r²SCAN run on rhombohedral NbAlC2 in R-3m, (11-20) face, 4.7 Å film finished: surface energy = 3.03 J/m²
optB88-vdW run on trigonal NbTa2C3 in P-3m1, (10-10) face, 8.2 Å film finished: work function = 4.13 eV
BEEF-vdW run on hexagonal In4Ni2Sc3 in P-6, neutral Ni_In (11-fold site), 27-atom cell, from the pure elements (remark: doubtful: it includes the strain energy of another functional's geometry) finished: formation energy = -0.29 eV
r2SCAN+SOC run on YAlC in Cmcm, (110) surface, 9.7 Å film (remark: doubtful: it includes the strain energy of another functional's geometry) finished: surface energy = 2.16 J/m²
HSE06 run on tetragonal Cu2BaO2 in I41/amd finished: lattice constant a = 5.754 Å, lattice constant c = 10.05 Å [measured: a = 5.722, c = 10.064 Å (diffraction)]
DD-RSH-CAM run on Th2NAsO in P3m1, P substituting for N, 1 in 6 finished: calculated widest gap near the Fermi level = 1.701 eV, calculated gap between filled and empty levels = 1.701 eV
rVV10 run on MgS2C2O6F6 in R-3 finished: formation energy = -1.69 eV per atom
PBEsol run on tetragonal Fe4ZrSi2 in P42/mnm, (1 0 0) face, 6.8 Å film finished: mean distance to the nearest neighbour = 2.349 Å, distance between the film's outermost nuclei = 6.363 Å, shortest distance between two atoms = 2.271 Å
HISS run on PtAg5, (10-10) film, about 13 Å thick ({11-20} on the underlying hexagonal axes), with Au for the outermost Ag finished: calculated band gap = 0.00 eV
HISS run on triclinic PdSi3P2 in P1 finished: calculated band gap = 0.57 eV
r2SCAN+rVV10 run on Mg2Y3CrS8 in R-3m finished: calculated widest gap near the Fermi level = 1.440 eV, calculated gap between filled and empty levels = 1.440 eV
PBEsol run on orthorhombic NiLaGe2 in Pnma finished: volume = 19.0 Å³ per atom
AK13 run on orthorhombic AlGaZnO4 in Imma finished: calculated band gap = 4.47 eV
HSE06 run on orthorhombic GaTi4C2 in Cmcm, neutral v_Ga, 42-atom cell, from the pure elements (remark: doubtful: it includes the strain energy of another functional's geometry) finished: formation energy = 2.81 eV
PET-MAD-S 1.6 (machine-learned potential) run on hexagonal Ga5Ba5Si in P-6m2, neutral Si_Ga (4-fold site), 33-atom cell, from the pure elements finished: formation energy = 0.21 eV
r²SCAN run on monoclinic Mg6STe4Se in C2 finished: formation energy = -1.13 eV per atom
HSE06 run on tetragonal Pt6CrY in P4/mmm, neutral Y_Pt (next to 8 Pt and 4 Y), 32-atom cell finished: largest spin moment on one atom = 3.446 μB
PBEsol+DMFT run on monoclinic Co4Sc3YMg6 in Cm finished: calculated band gap = 0.00 eV
PBEsol run on orthorhombic Rh2Mo in Pnma, (0 0 1) face, 8.2 Å film finished: work function = 4.31 eV
HSE06 run on hexagonal Al3IrHf2 in P63/mmc, neutral Al_Ir, 36-atom cell, from the pure elements (remark: doubtful: it includes the strain energy of another functional's geometry) finished: formation energy = 1.90 eV
TASK run on monoclinic Ga4Ge4TeS3 in Pm finished: hole mass (harmonic mean over directions) = 0.214 m_e
r²SCAN run on tetragonal SnCu2Au2Sb in I4mm, (1 0 0) face, 8.3 Å film finished: work function = 4.54 eV
WC run on monoclinic Al2Ga3PAs4 in Cm, (0 1 0) face, 8.0 Å film finished: electron affinity = 4.00 eV
MS-PBEl run on Ti2AlSn in P4/mmm finished: density of states within about 0.4 eV of the Fermi level = 0.685 states/eV per atom
PBEsol run on rhombohedral Al5P2Sb3 in R3m (remark: without LO-TO splitting) finished: highest zone-center phonon frequency = 431 cm⁻¹
r2SCAN+rVV10 run on orthorhombic RhMn3Ti4 in Pmmm, Re_Mn (site 1 of 2), 1 in 12 (remark: doubtful) finished: density of states within about 0.4 eV of the Fermi level = 0.672 states/eV per atom, spin polarisation near the Fermi level = -63.02 %, net spin moment of the cell = 6.019 μB, largest spin moment on one atom = 1.845 μB
r2SCAN+SOC run on AlB2-type ZrB2, (10-11) face, 12.9 Å film finished: surface energy = 2.94 J/m²
PBEsol run on rhombohedral Hf3Y5N8 in R-3m, neutral v_Y (site 1 of 3), 32-atom cell finished: density of states within about 0.4 eV of the Fermi level = 0.131 states/eV per atom
r²SCAN run on monoclinic Zn3CdS2Te2 in Cm, neutral v_Zn (site 5 of 6), 32-atom cell finished: calculated widest gap near the Fermi level = 0.676 eV, calculated gap between filled and empty levels = 0.000 eV
PBEsol run on rhombohedral Bi4Pb8I3Br in R-3m finished: density of states within about 0.4 eV of the Fermi level = 0.090 states/eV per atom, energy of mixing from Pb2BiI and Pb2BiBr in the R-3m structure = 3.278 meV/atom
PBEsol run on trigonal Mo2WCr3C6 in P3m1, neutral v_C (site 2 of 6), 48-atom cell, from the pure elements finished: formation energy = 2.17 eV
HSE06 run on tetragonal Zr3HfCN3 in P4mm, Pb_Zr (next to 6 N), 1 in 12 (remark: doubtful: it includes the strain energy of another functional's geometry) finished: substitution energy = 7.21 eV